Calculated properties

Mg3ZnS3Te [Pm] was studied in PBEsol+D3(BJ), where its heat of formation equals -1.1 eV atom⁻¹.
the hafnium tantalum carbide Hf$_{3}$TaC$_{4}$ [Pm$\bar{3}$m, cubic] was studied in r2SCAN, where its heat of formation equals -1.1 eV atom⁻¹.
Cs$_{3}$RhClF$_{5}$ [Cm, monoclinic] was studied in r2SCAN, where its heat of formation equals -2.4 eV atom⁻¹.
Within PET-OMAD-S (machine-learned potential), Sr$_{4}$Ir$_{4}$Ga$_{2}$PbGe [I4mm, tetragonal] is found to have a heat of formation of -0.4 eV atom⁻¹.
Within PBEsol, Ni$_{2}$IrPtCu$_{2}$Al$_{2}$ [P$\bar{4}$m2, tetragonal] is found to have a heat of formation of -0.4 eV atom⁻¹.
Within PBEsol, the Sn-Au compound SnAu [R$\bar{3}$m, rhombohedral] is found to have a heat of formation of -0.2 eV atom⁻¹. In the lab, SnAu (hexagonal, P63/mmc) shows a formation enthalpy of -30.5 kJ/mol (298 K).
orthorhombic WVS₄ [Cmm2] was studied in optB88-vdW, where its heat of formation equals -1.1 eV atom⁻¹.
YInOSe$_{2}$ [P4/nmm, tetragonal] was studied in TM (remark: doubtful: it includes the strain energy of another functional's geometry), where its heat of formation equals -1.9 eV atom⁻¹.
Within r2SCAN, the platinum nickel germanide Pt$_{2}$Ni$_{9}$Ge [I4/mmm, tetragonal] (I4/mmm order with 67% unlike pairs) is found to have a heat of formation of -0.1 eV atom⁻¹.
Within r2SCAN, the Fe-Zr-Ga compound Fe$_{2}$ZrGa$_{2}$ [I4/mmm, tetragonal] (remark: doubtful: it includes the strain energy of another functional's geometry) is found to have a heat of formation of -0.3 eV atom⁻¹.
Within r2SCAN+rVV10, Ti$_{2}$MnSe$_{3}$S$_{3}$ [Cm, monoclinic] (remark: doubtful: it includes the strain energy of another functional's geometry) is found to have a heat of formation of -1.2 eV atom⁻¹.
Within rMS-RPBEl, BaWAs3 [C2/m] (remark: doubtful: it includes the strain energy of another functional's geometry) is found to have a heat of formation of -0.3 eV atom⁻¹.
the copper indium sulfide CuIn$_{2}$S$_{4}$ [P6$_{3}$mc, hexagonal] was studied in PBEsol+D3(BJ) (remark: doubtful: it includes the strain energy of another functional's geometry), where its heat of formation equals -0.5 eV atom⁻¹.
the Al-Ta-W compound AlTa$_{2}$W$_{8}$ [C2/m, monoclinic] was studied in r2SCAN, where its heat of formation equals 0.0 eV atom⁻¹.
V3Fe2 [C2/m] was studied in r2SCAN, where its heat of formation equals 0.1 eV atom⁻¹.
LaInHgTe3 [Cmcm] was studied in r2SCAN, where its heat of formation equals -0.9 eV atom⁻¹.
ScSnH5 [Immm] was studied in HSE06 (remark: doubtful: it includes the strain energy of another functional's geometry), where its heat of formation equals 0.1 eV atom⁻¹.
Within HSE06+D3(BJ), HfZrTaS6 [Cm] is found to have a heat of formation of -1.6 eV atom⁻¹.
Within PET-OMat-S (machine-learned potential), the Mn-Co-Pd compound MnCo$_{4}$Pd [P3m1, trigonal] is found to have a heat of formation of 0.1 eV atom⁻¹.
the Ni-Sn compound Ni$_{3}$Sn [I4/mmm, tetragonal] was studied in PET-OMat-S (machine-learned potential), where its heat of formation equals -0.2 eV atom⁻¹. As measured, Ni3Sn (P63/mmc) has a formation enthalpy of -93.8 kJ/mol, or -0.243 eV per atom.
the Nb-W-Pt-Cu compound Nb$_{4}$W$_{2}$PtCu [R$\bar{3}$m, rhombohedral] was studied in HSE06, where its heat of formation equals 0.0 eV atom⁻¹.
Within PBEsol, the Ti-Mo-Ag-Cu compound Ti$_{2}$Mo$_{2}$AgCu$_{3}$ [P4mm, tetragonal] is found to have a heat of formation of 0.1 eV atom⁻¹.
Within PET-OMat-S (machine-learned potential), W$_{6}$Fe$_{7}$ mu phase is found to have a heat of formation of 0.0 eV atom⁻¹.
Ga$_{3}$B$_{3}$As$_{4}$P$_{2}$ [P3m1, trigonal] was studied in HSE06 (remark: doubtful: it includes the strain energy of another functional's geometry), where its heat of formation equals -0.1 eV atom⁻¹.